* B2 Fr1 O6 Ta1 [Pmn21, orthorhombic]: DFT (r2SCAN) hole mass parallel to the c-axis 1.8 m_e, hole effective mass along a 2.8 m_e, hole effective mass along b 4.7 m_e
* Co1 P1 S1 [Pbca, orthorhombic]: r2SCAN shifted to the HSE06 gap RI (long-wavelength limit) 3.77, ε_inf 14.2, index of refraction n for 589 nm light 4.53, Δn(λ → ∞) 0.048, 589 nm birefringence 0.194, threshold energy for direct absorption of 1 per micrometer 2.18 eV
* Ba2 Ir1 Mn1 O6 [Fm-3m, cubic]: r2SCAN+U Mn local moment 4.13 μ_B, Ir local moment -1.06 μ_B, O local moment -0.16 μ_B
* As3 Ge1 Pt4 Sr2 [P-4m2, tetragonal]: DFT (r2SCAN) absorption cross section per particle volume (C_abs/V) for a small sphere immersed in water, 400 to 700 nm 25 μm²/μm³, absorption cross section per particle volume (C_abs/V) for a small sphere immersed in water, 700 to 1350 nm 7.2 μm²/μm³
* Ag3TeS3Br [R3m]: r2SCAN+rVV10 valence-band separation E_v1 − E_v2 0.32 eV
* Pd1 Sc2 Zn3 [Fmmm, orthorhombic]: DFT (r2SCAN) number of 3d electrons per scandium atom in filled states 2.0, centre of gravity of the occupied Sc 3d states with respect to the Fermi energy -1.78 eV, number of 4d electrons per palladium atom in filled states 9.4, centre of gravity of the occupied Pd 4d states with respect to the Fermi energy -3.26 eV, number of 3d electrons per zinc atom in filled states 9.9, centre of gravity of the occupied Zn 3d states with respect to the Fermi energy -7.28 eV
* C1 S3 Te4 Y8 [R-3m, rhombohedral]: DFT (r2SCAN) reflectance at 450 nm 25 %, reflectance at 550 nm 34 %, reflectance at 633 nm 37 %, reflectance at 650 nm 37 %
* C3 Cr2 V4 Zn3 [C2/c, monoclinic]: DFT (r2SCAN) heat of formation -0.3 eV per atom
* Ge1 S8 V4 [I-4m2, tetragonal]: DFT (r2SCAN) hydrostatic pressure coefficient of the energy gap -17.0 meV/GPa, computed band-gap deformation potential dE_g/d ln V 1.08 eV, computed direct band gap deformation potential ∂E_g,dir/∂ln V 0.99 eV, d(log moment)/d(log volume) 1.31, bulk modulus (K) 63.3 GPa [measured: Ge1 S8 V4 (F-43m): bulk modulus 105 GPa (give or take 4, at room temperature, by x-ray diffraction under pressure, on a powder)]
* Na4PuO5 [I4/m]: r2SCAN+U closest Pu–O contact distance 2.00 angstrom, closest Na–O contact distance 2.33 angstrom
* Na3CrRh2Se6 [C2/m]: DFT (r2SCAN) average spin moment m_s per Cr site including the moments it induces 3 μ_B
* Bi2 Pd8 Zn1 [C2/m, monoclinic]: DFT (r2SCAN) number of 4d electrons per palladium atom in filled states 9.4, centre of gravity of the occupied Pd 4d states with respect to the Fermi energy -2.57 eV, number of 3d electrons per zinc atom in filled states 10, centre of gravity of the occupied Zn 3d states with respect to the Fermi energy -6.93 eV, number of 6s electrons per bismuth atom in filled states 1.7, centre of gravity of the occupied Bi 6s states with respect to the Fermi energy -11.19 eV
* La1 Mg4 [I4/m, tetragonal]: DFT (r2SCAN) electronic DOS at the Fermi energy 0.46 per eV per atom
* Sr2CoO4 [P21/c]: r2SCAN+U ΔE_hull 0.0 meV/atom, theoretical density 4.74 g/cm^3
* Ca1 Mg14 Ni1 O16 [Pmmm, orthorhombic]: r2SCAN+U conduction-band density-of-states effective mass 13 m_e, N_C (300 K) 1.1e+21 cm^-3, spacing of the two lowest conduction bands in the spin channel of the CBM 0.25 eV, effective mass of holes 8.8 m_e, hole DOS effective mass 8.5 m_e, N_V (300 K) 6.2e+20 cm^-3
* Au4 In1 Mg2 Y1 [R-3m, rhombohedral]: DFT (r2SCAN) λ_dip (reflectance) 580 nm, dip reflectance 62 %